Simulation summary

PET-OMAD-S (machine-learned potential) gives CdZnO2 [P3m1] (remark: without LO-TO splitting) a maximum zone-center phonon frequency (no LO-TO splitting) of 532 cm-1.

SevenNet-l3i5 (machine-learned potential) predicts that Ba2SrNb3O9 [P4/mmm] (remark: without LO-TO splitting) has a maximum zone-center phonon frequency (no LO-TO splitting) of 549 cm-1.

DFT-PBEsol predicts that B2 CdAg (remark: without LO-TO splitting) has a maximum zone-center phonon frequency (no LO-TO splitting) of 139 cm-1.

In experiments on Si0.5Ge0.5 (diamond-type random alloy, Fd-3m), the highest zone-centre phonon is 490 cm⁻¹ (film, 300 K, Raman scattering). DFT-PBE gives zinc blende Si0.5Ge0.5 (biaxial ε∥ = -2.25%, (001) plane) (remark: without LO-TO splitting) a maximum zone-center phonon frequency (no LO-TO splitting) of 412 cm-1.

DFT (r2SCAN) predicts that TiTaN2 [No. 164] (remark: without LO-TO splitting) has a maximum zone-center phonon frequency (no LO-TO splitting) of 513 cm-1.

EAM (force field) predicts that Cu2Al3 [P-3m1] (+1.6% biaxial strain in the (0001) plane) (remark: without LO-TO splitting) has a maximum zone-center phonon frequency (no LO-TO splitting) of 286 cm-1.

DFT-PBEsol predicts that ScAlS2Se [No. 10] (remark: without LO-TO splitting) has a maximum zone-center phonon frequency (no LO-TO splitting) of 431 cm-1.

PET-OMat-S (machine-learned potential) gives Hg2Zn2S3Se [P3m1] (remark: without LO-TO splitting) a maximum zone-center phonon frequency (no LO-TO splitting) of 307 cm-1.

rev-vdW-DF2 gives CdSnSbBi [No. 25] (remark: without LO-TO splitting) a maximum zone-center phonon frequency (no LO-TO splitting) of 114 cm-1.

When WSi2 (I4/mmm) is measured, the highest zone-centre phonon is 450 cm⁻¹ (film, Raman scattering). DFT (r2SCAN) gives hexagonal tungsten silicide [No. 180] (remark: without LO-TO splitting) a maximum zone-center phonon frequency (no LO-TO splitting) of 421 cm-1.

DFT-PBE predicts that AlBNP [No. 156] (remark: without LO-TO splitting) has a maximum zone-center phonon frequency (no LO-TO splitting) of 826 cm-1.

rigid-ion Morse (force field) gives GeSi3O8 [C2/m] (-1.6% biaxial strain in the (001) plane) (remark: without LO-TO splitting) a maximum zone-center phonon frequency (no LO-TO splitting) of 1046 cm-1.

SevenNet-l3i5 (machine-learned potential) gives CoCuAl [No. 6] (remark: without LO-TO splitting) a maximum zone-center phonon frequency (no LO-TO splitting) of 416 cm-1.

DFT-PBEsol gives MgZnO2 [Pmc21] (-2% uniaxial strain along [100]) (remark: without LO-TO splitting) a maximum zone-center phonon frequency (no LO-TO splitting) of 551 cm-1.

PET-OMat-S (machine-learned potential) predicts that tetragonal chalcocite (dicopper sulfide) (remark: without LO-TO splitting) has a maximum zone-center phonon frequency (no LO-TO splitting) of 311 cm-1.

PET-OMAD-S (machine-learned potential) predicts that Sc2PtGa [No. 225] (remark: without LO-TO splitting) has a maximum zone-center phonon frequency (no LO-TO splitting) of 231 cm-1.